- CaTh₄N₄ [P2/m]: r²SCAN atomic volume 19 Å^3/atom
- ordered Ga₀.₅Al₀.₅Te [R3m]: r²SCAN+rVV10 mass per unit volume 4.76 g/cm³, signed distance to the hull of all other phases (positive above) 1 meV/atom, cohesive energy Ec 3.38 eV atom⁻¹
- ZnBe₃Te₄ [P3m1]: HSE06 calculated Eg (direct) 2.98 eV, calculated fundamental gap including spin–orbit effects 2.29 eV
- Ag₂Mg₇SnTe₁₀(111) surface [P2]: r²SCAN+rVV10 (remark: may be polar) surface energy 0.4 J/m^2
- Cs₃InO₃(10-1) surface [P-1]: r²SCAN r2SCAN molecular adsorption energy of H₂ -0.14 eV
- Na₅Nd₄Cu(BO₃)₆ [Cm]: r²SCAN rigidity modulus 47 GPa, E 121 GPa
- CsIr₂As₂ [I4/mmm], face: (0 0 1): r²SCAN relative area of the {001} form in the equilibrium morphology 48 %
- 2H-silicon carbide [P6₃mc]: r²SCAN atomic volume 10 Å^3/atom; vs measured: volume 10.34 Å³/atom (diffraction)
- LiCuGa₂S₄ [I-42m]: r²SCAN formation energy from the elements -0.9 eV atom⁻¹
- MgNi₄O₈ [R-3m]: r²SCAN+U+rVV10, without spin-orbit coupling, over all directions electron band mass 1.38 m_e
- TaRe₂C [I4/mmm]: r²SCAN atomic volume 13 Å^3/atom
- BaRh₂P₄ [Fddd]: r²SCAN formation energy from the elements -0.8 eV atom⁻¹
- SrAg₂GeSe₄ [I222]: HSE06 calculated band gap 0.7 eV
- HfV₂O₆ [C2/m]: r²SCAN+U+rVV10 atomic volume 13 Å^3/atom
- HgZn₆Ga₂S₉Cl₂(010) surface [Imm2]: HSE06, as a correction to r²SCAN+rVV10 HSE06 E_vac − E_VBM at the most stable surface 7.87 eV, E_vac − EC (HSE06) 5.21 eV
- Ni₃SiP₁₂ [R-3]: r²SCAN atomic volume 15 Å^3/atom
- La₂IrO₆ [P2₁2₁2₁]: r²SCAN rigidity modulus 44 GPa, E 118 GPa
- Bi2B3Br3 [I4/mcm], (112) surface: r²SCAN+rVV10 VBM depth below vacuum 5.5 eV
- Lu₇HfW₁₁SbO₄₈ [P1]: HSE06 calculated band gap 5.6 eV
- NaAgCl₂ [R-3m]: r²SCAN atomic volume 22 Å^3/atom
- BeB10C4 [C2], (10-1) surface: r²SCAN surface energy 2.4 J/m^2
- HgZn4Te5 [R3m]: HSE06 calculated Eg (direct) 1.35 eV, calculated fundamental gap including spin–orbit effects 1.03 eV
- Ga7BN8 [Cm], (001) surface: r²SCAN surface energy 1.6 J/m^2
- TlLa₄AlTiTa₄O₂₀ [P2₁]: r²SCAN mass per unit volume 7.60 g/cm³, signed distance to the hull of all other phases (positive above) 75 meV/atom, cohesive energy Ec 6.98 eV atom⁻¹